First-principles data

formula  symmetry  case  functional  remark  result  measured
NbWSe2S2  P3m1  -  LDA  -  density of states N(E) averaged over approximately EF ± 0.2 eV 0.469 states/eV per atom  -
monoclinic Hf2TiGeO8  Cm  -0.5% biaxial strain in the (001) plane  r²SCAN  -  lattice constant a 12.48 Å; length of lattice vector b 3.828 Å; unit-cell edge length c 6.753 Å; D_calc 6.517 g cm⁻³; mean nearest-neighbor separation 1.892 Å; shortest O–neighbor distance in the first coordination shell 1.743 Å  -
rock-salt SrS  -  at 1.5 GPa  LDA  -  harmonic average of the effective mass of holes over crystal directions 0.495 m₀  -
Pd4GeSi3  Pm  -3% biaxial strain in the (010) plane  SevenNet-l3i5 (machine-learned potential)  -  strain-induced change in total energy 8.873 meV per atom; average in-plane stress (tensile positive) -2.936 GPa  -
HfCrN2  P-6m2  on the lattice of HfTiN2  GGA-PBEsol  -  net magnetization 0.45 Bohr magnetons per atom  -
trigonal indium gallium aluminum nitride (In2GaAlN4)  P3m1  +2.4% uniaxial strain along [0001]  GGA-PBEsol  doubtful: the gap is so narrow that the bands may be inverted  harmonic average of the effective mass of holes over crystal directions 0.175 m₀  -
Al2O3  R-3  -  LDA  -  average volume per atom 8.8 Å3/atom  Al2O3 (R-3c): volume = 8.50 Å³/atom (diffraction)
tetragonal magnesium tin oxide (MgSnO2)  P4mm  -  r²SCAN+D3(BJ)  -  average volume per atom 17.2 Å3/atom  -
Sc3InGa2N6  P3m1  -3.6% biaxial strain in the (0001) plane  PET-OMat-S+D3(BJ) (machine-learned potential)  -  average volume per atom 10.3 Å3/atom  -
orthorhombic bismuth lead tin oxide (Bi2PbSnO6)  Pmm2  -  SCAN  -  effective mass of electrons 0.62 m₀  -
rhombohedral Sc2CS  R3m  on the lattice of Ga2CS  LDA  doubtful  lowest ω_opt(Γ) (< 0 if imaginary) -110.7 1/cm  -
InAlN2  R3m  on the lattice of InGaN2  HSE  -  calculated band gap 1.79 eV  Al0.5In0.5N (alloy, wurtzite, P63mc): optical gap = 2.56 eV (film, sputtered on sapphire, degenerate n-type 10^20-10^21 cm-3, Burstein-Moss shifted)
trigonal WMo3S3Se5  P3m1  -3.6% biaxial strain in the (0001) plane  PBE+D3(BJ)  -  lattice constant a 3.111 Å; unit-cell edge length c 25.33 Å; D_calc 7.530 g cm⁻³; mean nearest-neighbor separation 2.445 Å; shortest S–neighbor distance in the first coordination shell 2.383 Å; longest S–neighbour distance in the first coordination sphere 2.393 Å  -
rhombohedral EuSrSeTe  R3m  -1.5% uniaxial strain along [0001]  GGA-PBE  -  calculated band gap 0.00 eV  -
rhombohedral ordered Sn0.5Ge0.5S  R-3m  -  GGA-PBE  without LO-TO splitting  highest-frequency Γ mode without LO–TO splitting 226 1/cm  -
V2O3  R-3m  at 2 GPa  GGA-PBE  -  average volume per atom 17.5 Å3/atom  V2O3 (R-3c) at ambient pressure: volume = 9.91 Å³/atom (diffraction)
MgSnPbBr6  P312  at 8 GPa  GGA-PBEsol  -  lattice constant a 6.651 Å; unit-cell edge length c 6.173 Å; D_calc 5.825 g cm⁻³; mean nearest-neighbor separation 2.611 Å  -
orthorhombic GaIn2AsSb2  Imm2  -  PET-OMAD-S+D3(BJ) (machine-learned potential)  -  ΘD (elastic) 208.7 K  -
monoclinic scandium gallium aluminum oxide (Sc2GaAlO6)  Cm  -2% uniaxial strain along [010]  HSE  doubtful: the k-points may have missed a band edge, or a crossing of bands  calculated band gap 4.65 eV  -
trigonal intermetallic RhCo  P3m1  +2.4% biaxial strain in the (0001) plane, other dimensions held  rSCAN  -  net magnetization 1.33 Bohr magnetons per atom  -
zinc-blende ZnS  F-43m  -  HSE06@PBE  -  calculated band gap 3.39 eV  band gap = 3.54 eV (sphalerite, 298 K)
orthorhombic intermetallic NbW  Cmmm  -  SevenNet-0 (machine-learned potential)  -  average volume per atom 17.1 Å3/atom  -
zirconium sulfide (ZrS2)  -  ultrathin sheet, +4.8% uniaxial strain in its plane, at right angles to a shortest lattice vector  GFN1-xTB (tight binding)  -  strain-induced change in total energy 13.10 meV per atom; uniaxial membrane stress (negative in compression) 2.076 N/m  -
monoclinic GaAlPSb  Pm  -  PET-OMat-S (machine-learned potential)  -  ΔEf -0.29 eV/atom  -